{"formula": "PtAg8", "sg": "I4/mmm, tetragonal", "case": "(001) facet, 4.0 Å thick film", "xc": "DFT-HSE06", "remark": "doubtful", "electronic density of states near the Fermi level (within about 0.2 eV) [states/eV per atom]": 0.234}
{"formula": "In2GeSTe2", "sg": "P3m1, trigonal", "case": "(11-20) facet, 4.1 Å thick film", "xc": "DFT-PBEsol", "E_vac − E_CBM [eV]": 4.31}
{"formula": "Ir6NiGa5", "sg": "Immm", "case": "(001) surface, 12.7 Å film", "xc": "DFT-PBEsol", "avg. NN distance r_NN [angstrom]": 2.538, "separation of the film's two opposite outermost atomic planes [angstrom]": 11.20, "minimum atomic pair distance r_min [angstrom]": 2.483}
{"formula": "Ba2LaNbO6", "sg": "C2/m, monoclinic", "case": "point defect Ag_{Nb}, 1 in every 4 substituted", "xc": "DFT-r2SCAN", "substitution energy [eV]": 11.67}
{"formula": "PdAuSnBi", "sg": "P3m1", "case": "(11-20) surface, 6.4 Å film", "xc": "DFT-PBEsol", "WF [eV]": 4.45}
{"formula": "PdNiCu", "sg": "I4mm, tetragonal", "case": "(110) facet, 5.6 Å thick film", "xc": "vdW-DF-cx", "electronic density of states near the Fermi level (within about 0.2 eV) [states/eV per atom]": 1.596, "near-E_F spin polarization [%]": -74.77, "largest single-site spin moment (m_max) [μ_B]": 0.717}
{"formula": "CuCNS", "sg": "P63mc", "xc": "DSH", "computed max. energy gap near E_F [eV]": 4.458, "computed ε(lowest unoccupied) − ε(highest occupied) [eV]": 4.458, "measured": "band gap 3.6 eV"}
{"formula": "Sn2Se3", "sg": "R-3m", "case": "sheet, 3 layers", "xc": "rVV10", "WF [eV]": 5.33}
{"formula": "TiAl3-type VPd3", "case": "point defect Ti_{V}, 1 in every 8 substituted", "xc": "DFT-r2SCAN", "substitution energy [eV]": -1.50}
{"formula": "BaZnAl3", "sg": "I-4m2", "case": "(100) surface, 11.2 Å film", "xc": "MACE-MPA-0 (machine-learned potential)", "surface energy γ [J/m2]": 0.72}
{"formula": "Hf4NbC2N3", "sg": "Cm, monoclinic", "case": "(010) facet, 4.5 Å thick film", "xc": "DFT-r2SCAN", "WF [eV]": 2.49}
{"formula": "La6ZnGa5", "sg": "Immm, orthorhombic", "case": "(001) facet, 7.9 Å thick film", "xc": "HSEsol", "remark": "doubtful: it includes the strain energy of another functional's geometry", "surface energy γ [J/m2]": 1.06}